First-principles data

[optB88-vdW] orthorhombic strontium bismuth niobium oxide (remark: without LO-TO splitting): highest zone-center phonon = 856 cm⁻¹
[rVV10] CdCl2-type cobaltous chloride: lattice constant a = 3.560 Å, lattice constant c = 16.969 Å; vs experiment: a = 3.544 Å (CdCl2 type)
[BEEF-vdW] yellow-phase caesium tin iodide: lattice constant a = 10.941 Å, lattice constant b = 4.891 Å, lattice constant c = 18.323 Å; vs experiment: a = 10.35, b = 4.763, c = 17.684 Å (300 K, diffraction, on the paper's own axes)
[r2SCAN] LiMgPO4 [Pnma]: static dielectric constant = 7.1; vs experiment: static permittivity = 6.4 (ceramic, sintered at 950 C for 2 h)
[G0W0 and the Bethe-Salpeter equation, for the lowest exciton, which may be dark or indirect] SrLiBO3 [P2_1/c, no. 14], r2SCAN-optimized structure (remark: estimated for the indirect exciton, with the direct one at 6.84 eV): theoretical optical gap = 6.57 eV; vs experiment: SrLiBO3 (P21/c): optical gap = 5.81 eV (powder, sol-gel phosphor host, Gd-doped samples studied, diffuse reflectance)
[r2SCAN+D4] mohite (dicopper tin trisulfide): formation energy = -0.42 eV per atom; vs experiment: formation enthalpy = -263.8 kJ/mol (powder, measured enthalpy of 2CuS + SnS reaction)
[BLYP] thallium monochloride [Pm-3m, no. 221]: theoretical least direct gap = 2.45 eV; vs experiment: smallest direct gap = 3.42 eV
[AM05] sylvanite AuAgTe4: elastic constant C33 = 87.1 GPa, elastic constant C44 = 17.7 GPa, elastic constant C66 = 30.5 GPa
[r2SCAN with independent particles and r2SCAN's gap] rutile tin(IV) oxide [P4_2/mnm, no. 136], r2SCAN-optimized structure (remark: at long wavelengths): refractive index = 2.02, birefringence = 0.0806; vs experiment: refractive index = 1.997 (tetragonal, 293 K), size of the birefringence = 0.097 (cassiterite (rutile), at 589 nm)
[HISS] lithium zinc phosphide [F-43m, no. 216], r2SCAN-optimized structure: theoretical band gap = 2.15 eV; vs experiment: band gap = 2.04 eV (direct)
[PBE0] NdN [Fm-3m]: volume = 17.0 Å³ per atom; vs experiment: volume = 16.87 Å³/atom (diffraction)
[PBEsol] Ba2GdInSe5 [Cmc21]: theoretical band gap = 1.03 eV; vs experiment: band gap = 2.24 eV (diffuse reflectance)
[rev-vdW-DF2] In3Ru [P4_2/mnm, no. 136]: longitudinal speed of sound = 4.35 km/s, transverse speed of sound = 2.47 km/s, Debye temperature = 287 K; vs experiment: Debye temperature = 258 K (single crystal, calorimetric, specific heat)
[rev-vdW-DF2] kesterite Cu2ZnGeS4 [I-4]: formation energy = -0.50 eV per atom
[optB88-vdW] rock-salt europium sulphide (remark: the same as without the splitting, since it is a metal in optB88-vdW): highest phonon at Γ with LO-TO splitting = 206 cm⁻¹; vs experiment: zone-centre LO phonon = 266.5 cm⁻¹ (cubic, IR measurement)
[RPBE] orthorhombic perovskite thulium orthoferrite (remark: of the electrons alone, at long wavelengths): refractive index = 3.18, birefringence = 0.186
[revPBE+D3] cubic BaF2 [Fm-3m]: electronic permittivity = 2.32; vs experiment: electronic permittivity = 2.09
[vdW-DF2] aragonite-type barium carbonate: theoretical least direct gap = 4.25 eV
[r2SCAN, harmonic] 3C-gallium monophosphide (remark: without LO-TO splitting): highest zone-center phonon = 360 cm⁻¹; vs experiment: highest zone-centre phonon = 367 cm⁻¹ (zinc blende, Raman spectroscopy)
[r2SCAN] zirconium silicon sulfide [P4/nmm, no. 129]: bulk modulus = 134 GPa; vs experiment: bulk modulus = 141 GPa (tetragonal PbFCl-type, high-pressure synchrotron XRD)
[r2SCAN] rutile ruthenia: formation energy = -1.21 eV per atom; vs experiment: formation enthalpy = -72.8 kcal/mol (298 K)
[r2SCAN+D4] CdI2-type GeI2 [P-3m1]: theoretical least direct gap = 2.29 eV; vs experiment: band gap = 2.59 eV (optical measurement)
[AM05] lithium fluoride [Fm-3m, no. 225]: longitudinal speed of sound = 7.11 km/s, transverse speed of sound = 4.32 km/s, Debye temperature = 699 K; vs experiment: longitudinal speed of sound = 7.32 km/s, transverse speed of sound = 4.285 km/s (rock salt, 297 K, adiabatic, Hill average from single-crystal constants, resonance), Debye temperature = 735 K (rocksalt, calorimetric, low-temperature limit)
[PBE0] CeNaP2Se6 [P2_1/c, no. 14], geometry optimized at the r²SCAN+rVV10 level: theoretical least direct gap = 3.60 eV